Computed values

When tetragonal magnesium silver gold antimonide (Mg2AgAuSb2) [P-4m2] is calculated with PBEsol, the volumetric mass density is 7.351 g cm⁻³, the mean nearest-neighbour distance is 2.773 Å, the average distance from Ag to its 8 nearest neighbors is 2.806 Å and the average distance from Au to its 8 nearest neighbors is 2.790 Å. When antiperovskite Sc3InN [Pm-3m] is calculated with LDA, the electronic density of states near the Fermi level (within about 0.2 eV) is 0.438 states/eV per atom. When body-centered cubic tantalum metal (at 1.5 GPa) is calculated with PBEsol, the electronic density of states near the Fermi level (within about 0.2 eV) is 1.296 states/eV per atom, the avg. Fermi velocity v_F is 6.174 10⁵ m/s, the directionally averaged bare plasma frequency is 9.159 eV and the bulk resistivity × MFP, directional mean is 4.101 10⁻¹⁶ Ω m². Experimentally, Ta (Im-3m) at ambient pressure has a plasma energy of 6.2 eV. When rhombohedral titanium molybdenum nitride (TiMoN) [R3m] is calculated with PBEsol, the elastic constant C13 is 173.8 GPa, the elastic constant C33 is 436.4 GPa, the elastic constant C44 is 18.41 GPa, the directionally averaged bare plasma frequency is 4.276 eV, the in-plane Drude plasma frequency is 4.340 eV and the ħω_p,c is 4.144 eV. When trigonal InBPSb [P3m1] is calculated with rSCAN, the harmonic mean of the directional hole effective masses is 0.187 mₑ. We ran PBEsol on ZrRuN [P4/nmm] (on the lattice of ZrWN) and found that its bulk resistivity × MFP, directional mean is 9.523 10⁻¹⁶ Ω m², its product of resistivity and electron mean free path in the ab plane is 6.773 10⁻¹⁶ Ω m² and its ρ × λ parallel to the c axis is 50.68 10⁻¹⁶ Ω m². We ran PBE on C15 Ni2Hf [Fd-3m] and found that its calculated band gap is 0.00 eV. We ran LDA on rhombohedral ordered In0.5Al0.5N [R3m] and found that its calculated band gap is 0.98 eV. In the lab, In0.5Al0.5N (alloy, wurtzite, P63mc) shows an optical gap of 2.56 eV (film, sputtered on sapphire, degenerate n-type 10^20-10^21 cm-3, Burstein-Moss shifted). When trigonal indium gallium nitride (In2GaN3) [P-3m1] (+3% biaxial strain in the (0001) plane) is calculated with MACE-MPA-0 (machine-learned potential) (remark: without LO-TO splitting), the top zone-centre optical mode is 485 cm^-1. We ran r²SCAN on zinc-blende CdS [F-43m] and found that its volume is 25.3 A^3/atom. When it is measured, the volume is 24.81 Å³/atom (diffraction). When tetragonal ordered Sc0.5Al0.5N [P4/mmm] is calculated with PBEsol on HSE06 bands with spin–orbit coupling, the p-type carrier mobility at 300 K (orientational average) is 295.4 cm²/(V s), the hole mobility in the ab plane at 300 K is 387.0 cm²/(V s), the hole mobility parallel to the applied stress at 300 K is 387.0 cm²/(V s) and the average hole mobility perpendicular to the stress at 300 K is 249.6 cm²/(V s). When zinc-blende beryllium sulphide [F-43m] (+2.4% uniaxial strain along [111], other dimensions held) is calculated with GW (G₀W₀@PBE), the calculated minimum direct band gap is 6.959 eV. When L12 Ni3Ge (+0.8% uniaxial strain along [111]) is calculated with PBEsol (remark: doubtful), the electronic density of states near the Fermi level (within about 0.2 eV) is 0.481 states/eV per atom. We ran PET-MAD-S 1.6 (machine-learned potential) on B1 sodium bromide (-1.5% biaxial strain in the (110) plane, other dimensions held) and found that its ΔE vs. the undeformed cell is 2.046 meV/atom and its mean in-plane stress (negative in compression) is -0.852 GPa. When tetragonal hafnium tantalum niobium nitride (HfTaNbN3) [I4mm] is calculated with r²SCAN, the electronic density of states near the Fermi level (within about 0.2 eV) is 0.319 states/eV per atom, the directionally averaged bare plasma frequency is 7.590 eV, the in-plane Drude plasma frequency is 9.242 eV, the ħω_p,c is 1.408 eV, the bulk resistivity × MFP, directional mean is 8.296 10⁻¹⁶ Ω m² and the product of resistivity and electron mean free path in the ab plane is 5.603 10⁻¹⁶ Ω m². When frankdicksonite (barium fluoride) (+1.2% uniaxial strain along [001]) is calculated with B3LYP, the calculated band gap is 9.05 eV. In the lab, unstrained BaF2 (Fm-3m) shows a band gap of 10.59 eV. We ran PBEsol on trigonal MoWBSi [P3m1] (on the lattice of WMoCSi) and found that its mean nearest-neighbour distance is 2.286 Å and its mean bond length between the B site and its 6 nearest neighbours is 2.218 Å. When hexagonal zirconium tantalum niobium nitride (ZrTaNb2N4) [P-6m2] is calculated with r²SCAN, the electronic density of states near the Fermi level (within about 0.2 eV) is 0.221 states/eV per atom, the G_H is 195.8 GPa, the VRH Young's modulus is 487.2 GPa, the elastic constant C11 is 593.8 GPa, the elastic constant C12 is 202.7 GPa and the elastic constant C13 is 154.7 GPa. When tetragonal lithium beryllium antimonide (LiBeSb) [P4/nmm] is calculated with PBEsol, the volume is 17.6 A^3/atom. Experiment gives LiBeSb (P63mc) a volume of 16.78 Å³/atom (diffraction). When rock-salt barium telluride [Fm-3m] is calculated with GW (G₀W₀@PBE), the calculated minimum direct band gap is 2.953 eV. When fluorite-type In2Pt is calculated with PET-OMAD-S (machine-learned potential), the G_H is 26.67 GPa, the VRH Young's modulus is 73.40 GPa, the elastic constant C11 is 131.5 GPa, the elastic constant C12 is 82.11 GPa, the elastic constant C44 is 28.09 GPa and the Poisson's ratio ν_H in the Hill approximation is 0.376. We ran r²SCAN on rock-salt tantalum monocarbide (+1.2% uniaxial strain along [001]) and found that its product of resistivity and electron mean free path in the ab plane is 7.017 10⁻¹⁶ Ω m², its ρ × λ parallel to the c axis is 7.144 10⁻¹⁶ Ω m², its ΔE vs. the undeformed cell is 2.883 meV/atom and its σ_uniaxial (tensile > 0) is 7.230 GPa. When tetragonal scandium titanium nitride (ScTiN2) [P4/nmm] (2 + 2 superlattice) is calculated with PBEsol, the bulk resistivity at room temperature is 39.4 micro-ohm cm. We ran PET-OMAD-S (machine-learned potential) on rhombohedral sodium yttrium sulfide [R-3m] and found that its K_0 is 47 GPa.